When Sr2Mn4PbSi3 in Amm2 (on the lattice of Sr2Mn4Si3Ge) is calculated with HSE06, the average DOS within approximately ±0.2 eV of the Fermi level is 0.393 states/eV per atom, the spin polarization near the Fermi level is 0.89 % and the maximum spin magnetic moment on a single atom is 3.537 μB.

We ran HSE06 on FeRh2Ga3 in P4/mmm (on the lattice of FeRh2Al3) and found that its average DOS within approximately ±0.2 eV of the Fermi level is 0.180 states/eV per atom, its isotropic shear modulus μ (Hill approximation) is 116.0 GPa, its Hill Young's modulus E_H is 299.6 GPa, its c11 is 389.0 GPa, its c12 is 163.7 GPa and its c13 is 165.6 GPa.

When Ba2Ni4Sn3Bi in No. 115 is calculated with r2SCAN, the average DOS within approximately ±0.2 eV of the Fermi level is 0.646 states/eV per atom.

We ran SCAN on L21 MnCo2Si (-0.8% isotropic strain within the (001) plane) and found that its average DOS within approximately ±0.2 eV of the Fermi level is 0.277 states/eV per atom, its Fermi velocity averaged over the Fermi surface is 5.638 10⁵ m/s, its spin polarization near the Fermi level is 99.75 % and its maximum spin magnetic moment on a single atom is 3.104 μB. As measured, unstrained MnCo2Si (Heusler, Fm-3m) has an ordered moment of 3.57 μB (for Mn).

When anti-rutile dititanium nitride (+1.2% isotropic strain within the (100) plane) is calculated with SG4, the average DOS within approximately ±0.2 eV of the Fermi level is 0.487 states/eV per atom, the elastic strain energy is 3.822 meV per atom and the mean biaxial stress (tension positive) is 4.299 GPa.

When CoNi5Si3 in No. 38 is calculated with HSE06, the average DOS within approximately ±0.2 eV of the Fermi level is 0.220 states/eV per atom.

We ran rev-vdW-DF2 on Sb3Te4 in No. 166 (remark: doubtful) and found that its average DOS within approximately ±0.2 eV of the Fermi level is 0.507 states/eV per atom.

When ZrSn2 in No. 181 is calculated with r2SCAN, the average DOS within approximately ±0.2 eV of the Fermi level is 0.416 states/eV per atom.

When Ni3AgSn3 in No. 8 is calculated with r²SCAN+rVV10, the average DOS within approximately ±0.2 eV of the Fermi level is 0.488 states/eV per atom.

When ordered In0.5Ga1.5AsBi in No. 25 is calculated with SCAN, the average DOS within approximately ±0.2 eV of the Fermi level is 0.053 states/eV per atom.

When SnSSe in R3m (on the lattice of WSSe) is calculated with rVV10, the average DOS within approximately ±0.2 eV of the Fermi level is 0.461 states/eV per atom.

We ran HSE06 on YNiCu in No. 51 and found that its average DOS within approximately ±0.2 eV of the Fermi level is 0.462 states/eV per atom.

When Ba2Sr2Zn in I4/mmm (+0.75% uniaxial strain along [100]) is calculated with AM05, the average DOS within approximately ±0.2 eV of the Fermi level is 0.962 states/eV per atom, the elastic strain energy is 0.044 meV per atom and the axial stress under uniaxial loading (tensile positive) is 0.167 GPa.

When Ti3VRu2Si4 in No. 38 (-1.5% strain applied along the [010] axis) is calculated with r2SCAN, the average DOS within approximately ±0.2 eV of the Fermi level is 0.514 states/eV per atom, the spin polarization near the Fermi level is -7.65 %, the maximum spin magnetic moment on a single atom is 1.382 μB, the elastic strain energy is 3.308 meV per atom and the axial stress under uniaxial loading (tensile positive) is -5.019 GPa.

We ran PBEsol on ZnInPO in No. 26 (-2.25% axial strain along [100] at fixed cross-section) and found that its average DOS within approximately ±0.2 eV of the Fermi level is 0.089 states/eV per atom, its elastic strain energy is 4.925 meV per atom and its axial stress under uniaxial loading (tensile positive) is -3.834 GPa.

We ran r²SCAN+rVV10 on Co2AlGa2 in P-3m1 and found that its average DOS within approximately ±0.2 eV of the Fermi level is 0.764 states/eV per atom.

We ran WC on Sr2IrPtO6 in No. 164 and found that its average DOS within approximately ±0.2 eV of the Fermi level is 0.726 states/eV per atom.

We ran PBEsol on Ta2Ag in No. 69 and found that its average DOS within approximately ±0.2 eV of the Fermi level is 0.672 states/eV per atom and its Fermi velocity averaged over the Fermi surface is 4.555 10⁵ m/s.

When rock salt neptunium monosulfide (+0.8% isotropic strain within the (001) plane) is calculated with r2SCAN, the average DOS within approximately ±0.2 eV of the Fermi level is 1.859 states/eV per atom, the Fermi velocity averaged over the Fermi surface is 1.603 10⁵ m/s, the spin polarization near the Fermi level is 73.07 %, the maximum spin magnetic moment on a single atom is 3.663 μB, the elastic strain energy is 2.266 meV per atom and the mean biaxial stress (tension positive) is 1.893 GPa. In experiments on unstrained NpS (Fm-3m), the ordered moment is 0.7 μB (for Np).

We ran r2SCAN on CoTi2S4 in No. 12 and found that its average DOS within approximately ±0.2 eV of the Fermi level is 0.595 states/eV per atom.

We ran r2SCAN on MnCuNi2Al4 in No. 123 and found that its average DOS within approximately ±0.2 eV of the Fermi level is 0.317 states/eV per atom, its spin polarization near the Fermi level is 1.72 % and its maximum spin magnetic moment on a single atom is 2.990 μB.

When RbKCsP in P63mc is calculated with PBEsol+SOC, the average DOS within approximately ±0.2 eV of the Fermi level is 0.506 states/eV per atom.

We ran PBEsol on MnCoAl in No. 107 and found that its average DOS within approximately ±0.2 eV of the Fermi level is 0.994 states/eV per atom, its Fermi velocity averaged over the Fermi surface is 2.003 10⁵ m/s, its spin polarization near the Fermi level is 39.53 %, its isotropic shear modulus μ (Hill approximation) is 87.90 GPa, its Hill Young's modulus E_H is 222.6 GPa and its c11 is 241.1 GPa.

When CrMg6 in No. 225 is calculated with PBEsol (remark: not the ground state), the average DOS within approximately ±0.2 eV of the Fermi level is 0.535 states/eV per atom, the isotropic shear modulus μ (Hill approximation) is 20.46 GPa, the Hill Young's modulus E_H is 51.96 GPa, the c11 is 49.94 GPa, the c12 is 31.40 GPa and the c44 is 34.50 GPa.